DFT results

Compound & Symmetry & Theory & Result & measured \\
\hline
Ba2MgAu3Sb4 & P-4m2 & r2SCAN+rVV10 & theoretical E_g^SOC 0.00 eV & - \\
Co3O4 & Fd-3m & r2SCAN+U & incompressibility 220 GPa & bulk modulus = 190.5 GPa (polycrystal, 295 K, resonant ultrasound spectroscopy) \\
PbReO4Cl & Pmn21 & r2SCAN shifted to the HSE06 gap with spin–orbit coupling & refractive index n along [100] at λ = 589 nm 2.24; refractive index along the b axis at 589 nm 2.24; real part of the refractive index for E ∥ c at 589 nm 2.19 & - \\
La3IrSn3Ge2 & P-62m & DFT-r2SCAN & absorption cross section per unit volume of a small sphere in water from 400 to 700 nm 12 μm²/μm³; absorption cross section per unit volume of a small sphere in water from 700 to 1350 nm 5.3 μm²/μm³ & - \\
Ca2Sc2Ge2O & I4/mmm & DFT-r2SCAN & shear modulus G 55.0 GPa; elastic modulus 132 GPa; Poisson's coefficient ν 0.20; theoretical density 3.82 g/cm^3; bulk modulus of elasticity 72.3 GPa; elastic anisotropy index Aᵁ 0.29 & - \\
AgScSeS & R3m & DFT-HSE06 & theoretical min. direct gap 2.75 eV; theoretical E_g^SOC 1.84 eV & - \\
Hf4GaP & I422 & DFT-r2SCAN & (ρλ)_max (worst transport axis) 29.5 ×10⁻¹⁶ Ω m² & - \\
PrNi2 & Fd-3m & DFT-r2SCAN & reflectance dip wavelength 670 nm; reflectivity at the dip 57 % & - \\
SrCoIrB2 & I-4m2 & DFT-r2SCAN & absorption cross section per unit volume of a small sphere in water from 400 to 700 nm 16 μm²/μm³; absorption cross section per unit volume of a small sphere in water from 700 to 1350 nm 8.2 μm²/μm³ & - \\
CsIrV2O8 & P-3 & DFT-r2SCAN & average iridium spin moment with its induced spin polarisation included 1.98 μ_B & - \\
MnCr2Te4 & Fd-3m & r2SCAN+rVV10 & orbital-resolved DOS at E_F for Mn 3d (eV⁻¹ per Mn atom) 0.013; orbital-resolved DOS at E_F for Cr 3d (eV⁻¹ per Cr atom) 0.10; orbital-resolved DOS at E_F for Te 5s (eV⁻¹ per Te atom) 0.008; orbital-resolved DOS at E_F for Te 5p (eV⁻¹ per Te atom) 0.057 & - \\
Rb4RuH6 & R-3c & DFT-r2SCAN & average volume of rubidium atoms by Bader partitioning 30.7 Å^3; average volume of ruthenium atoms by Bader partitioning 18.5 Å^3; average volume of hydrogen atoms by Bader partitioning 12.4 Å^3 & - \\